First-principles data

When unstrained SrCuO2 (Cmcm) is measured, the band gap is 1.42 eV (single crystal, 300 K, polarized absorption).
Task: estimate the HSE06 result for SrCuO2 (Cmcm) (-1% biaxial strain in the (010) plane) (remark: doubtful: a missing or small moment may come from starting with too little spin, or none).
Answer: calculated band gap 0.00 eV